- hexagonal H4NF (space group P6_3mc, hexagonal), at 9 GPa: PET-OMat-S+D3(BJ) (machine-learned potential) volume 8 Å^3/atom [experiment: H4NF (P63mc) at ambient pressure: volume = 10.17 Å³/atom (diffraction)]
- tetragonal ordered Fe3Sn0.5Ge0.5 (space group P4/mmm, tetragonal): r2SCAN meta-GGA volume 13 Å^3/atom
- rhombohedral Pb5Mg2S4Se3 (space group R3m, rhombohedral): r2SCAN meta-GGA volume 25 Å^3/atom
- trigonal SnMgS2 (space group P3m1, trigonal): SCAN volume 25 Å^3/atom
- cubic AlCu (space group Pm-3m, cubic), +1.6% biaxial strain in the (001) plane: DFT-LDA volume 12 Å^3/atom [experiment: unstrained AlCu (C2/m): volume = 14.03 Å³/atom (diffraction)]
- CdGeN2 (space group I-42d): vdW-DF3-opt1 volume 13 Å^3/atom
- rhombohedral Hf2Y (space group R-3m, rhombohedral): DFT (PBEsol) volume 24 Å^3/atom
- B3Al2N3P2 (space group R3m): HSE06 hybrid DFT volume 10 Å^3/atom